{"formula": "ordered ScAs0.5Sb0.5", "sg": "R-3m", "xc": "mBEEF", "volume per atom [A^3/atom]": 22.9}
{"formula": "tetrataenite (FeNi)", "case": "uniaxial strain ε = +2.4% along [001]", "xc": "EAM (force field)", "volume per atom [A^3/atom]": 10.3, "experiment": "unstrained FeNi (P4/mmm): volume 11.49 Å³/atom (diffraction)"}
{"formula": "Cs3AuGe4", "sg": "Pmmn", "case": "uniaxial strain ε = -1.5% along [010]", "xc": "r²SCAN", "volume per atom [A^3/atom]": 36.4, "experiment": "unstrained Cs3AuGe4 (Pmmn): volume 35.69 Å³/atom (diffraction)"}
{"formula": "Nb3V", "sg": "Cmcm", "xc": "PET-OMat-S (machine-learned potential)", "volume per atom [A^3/atom]": 17.2}
{"formula": "ordered Cd0.25Hg0.75S", "sg": "P-43m", "case": "(110) in-plane biaxial strain of +3%", "xc": "GGA-PBEsol", "volume per atom [A^3/atom]": 26.1}
{"formula": "CrRh2Ni9", "sg": "P4/mmm", "xc": "r²SCAN", "remark": "doubtful", "volume per atom [A^3/atom]": 11.4}
{"formula": "β-PbO2", "sg": "P42/mnm", "case": "+1% biaxial strain in the (110) plane", "xc": "SCAN+rVV10", "volume per atom [A^3/atom]": 14.2, "experiment": "unstrained PbO2 (P42/mnm): volume 13.88 Å³/atom (diffraction)"}
{"formula": "AgAuNiSn", "sg": "P3m1", "case": "at 10 GPa", "xc": "MACE-MPA-0 (machine-learned potential)", "volume per atom [A^3/atom]": 16.6}
{"formula": "UPd2Sn3", "sg": "P6/mmm", "xc": "r²SCAN", "remark": "not the ground state", "volume per atom [A^3/atom]": 22.4}
{"formula": "ordered Cd0.75Hg0.25Se", "sg": "Pmm2", "xc": "Stillinger-Weber (force field)", "volume per atom [A^3/atom]": 27.8}
{"formula": "Zr2BC", "sg": "Cmcm", "xc": "GGA-PBEsol", "volume per atom [A^3/atom]": 13.2}
{"formula": "In3VO7", "sg": "R3m", "case": "+2% biaxial strain in the (0001) plane", "xc": "PET-MAD-S 1.6+D3(BJ) (machine-learned potential)", "volume per atom [A^3/atom]": 14.9}